- tetragonal NiPt$_{2}$Ru$_{3}$ (space group P4/mmm, tetragonal): r²SCAN lowest ω$_{opt}$(Γ) (< 0 if imaginary) 87.69 cm-1
- cubic ordered Ba$_{0.5}$Sr$_{0.5}$Si$_{2}$ (space group F$\bar{4}$3m, cubic): GGA-PBEsol longitudinal sound velocity v$_{l}$ (polycrystalline) 4.058 km/s, aggregate shear-wave velocity V$_{S}$ 2.545 km/s, Debye characteristic temperature from elastic data 295.6 K
- trigonal CN$_{3}$Nb$_{2}$W$_{2}$ (space group P3m1, trigonal): PET-MAD-S 1.6 (machine-learned potential) shear modulus (VRH average) 195.7 GPa, Hill Young's modulus E$_{H}$ 473.3 GPa, C$_{11}$ 502.1 GPa, C$_{12}$ 168.1 GPa, C$_{13}$ 131.1 GPa, C$_{33}$ 576.7 GPa
- MnP-type NiSi (space group Pnma), +4.5% biaxial strain in the (001) plane: PBEsol+DMFT maximum long-time d-shell magnetic moment in the paramagnetic phase 0.025 Bohr magnetons, largest instantaneous d-shell magnetic moment 0.979 Bohr magnetons, quasiparticle mass enhancement factor m*/m$_{b}$ 1.115
- cubic O$_{6}$OsRb$_{2}$Sr (space group Fm$\bar{3}$m, cubic): r²SCAN bulk elastic modulus 80 GPa
- NbIrCo (space group P63/mmc), at 8 GPa: TM cell volume per atom 13.4 Å³/atom
- Ta8MnMo (space group P-1), at 7.5 GPa: MACE-MPA-0 (machine-learned potential) lowest ω$_{opt}$(Γ) (< 0 if imaginary) 105.0 cm-1
- PtS (space group P42/mmc), +2% uniaxial strain along [100], other dimensions held: GFN1-xTB (tight binding) E(ε) − E(0) 3.221 meV atom⁻¹, uniaxial stress (+ tensile, − compressive) 2.716 GPa
- rhombohedral GaO$_{3}$Y (space group R$\bar{3}$c, rhombohedral): WC harmonic mean of the directional hole effective masses 1.088 m_0
- orthorhombic Mo$_{2}$Ni$_{9}$Ti (space group Fmmm, orthorhombic): BLYP density of states N(E) averaged over approximately E$_{F}$ ± 0.4 eV 0.688 states/eV per atom
- TiMo (space group Cmmm): r²SCAN cell volume per atom 15.9 Å³/atom
- SbInSe2Te (space group Cm), on the lattice of SbGaSe2Te: HSE06+D3(BJ) (remark: doubtful: it relaxed to a cell whose proportions differ from the given one's by over 8%) calculated band gap 0.00 eV
- tetragonal AgCsPo (space group P4/nmm, tetragonal): GGA-PBEsol ΔH$_{f}$ -0.47 eV/atom
- rhombohedral O$_{3}$SnSr (space group R$\bar{3}$, rhombohedral): v2-sregTM calculated band gap 3.07 eV; vs experiment: O3SnSr (perovskite, Pnma): optical gap 4.06 eV
- monoclinic MoNb$_{3}$W$_{4}$ (space group Cm, monoclinic), (001) plane strained biaxially by +1.5%: DFT-LDA cell volume per atom 16.2 Å³/atom
- trigonal ordered AlAs$_{0.25}$Sb$_{0.75}$ (space group P3m1, trigonal): PET-OMat-S (machine-learned potential) C$_{44}$ 24.86 GPa, Poisson's ratio (Hill) 0.260, calculated Vickers hardness (empirical relation) 4.436 GPa, longitudinal sound velocity v$_{l}$ (polycrystalline) 4.763 km/s, aggregate shear-wave velocity V$_{S}$ 2.713 km/s, Debye characteristic temperature from elastic data 293.9 K
- CdP2 (space group I4122): r²SCAN unit-cell parameter a 7.751 Å, unit cell dimension c 4.479 Å, mass per unit volume 4.304 g/cm^3, mean NN distance 2.345 Å, mean bond length at the P site for 4-fold coordination 2.417 Å; vs experiment: a = 7.683, c = 4.46 Å (X-ray diffraction); CdP2 (α, Pna21): density 4.19 g/cm³ (single crystal, directly measured density)
- cubic ordered BaTe$_{0.75}$Se$_{0.25}$ (space group Pm$\bar{3}$m, cubic), using the Ba$_{4}$PoTe$_{3}$ cell parameters: r2SCAN+D3(BJ) calculated minimum direct band gap 2.128 eV
- tetragonal Pt$_{2}$Si (space group I4/mmm, tetragonal): GGA-PBEsol ΔH$_{f}$ -0.75 eV/atom; vs experiment: formation enthalpy -213 kJ/mol (298 K)
- In2AlGaAs2Sb2 (space group Pm), -3% biaxial strain in the (001) plane: r²SCAN cell volume per atom 27.6 Å³/atom
- GaAl3N3P (space group Amm2), at 15 GPa: ωB97X cell volume per atom 11.8 Å³/atom
- rhombohedral ordered In$_{0.6}$Ga$_{0.4}$As (space group R3m, rhombohedral), (0001) plane strained biaxially by -1.5%: SevenNet-l3i5 (machine-learned potential) cell volume per atom 26.8 Å³/atom
- Fe3In (space group Pm-3m): HSE net spin moment 2.16 Bohr magnetons per atom
- rhombohedral Mg$_{3}$Pb$_{4}$S$_{7}$ (space group R$\bar{3}$m, rhombohedral), +1.5% strain applied along the [0001] axis: PET-MAD-S 1.6 (machine-learned potential) lowest ω$_{opt}$(Γ) (< 0 if imaginary) 29.81 cm-1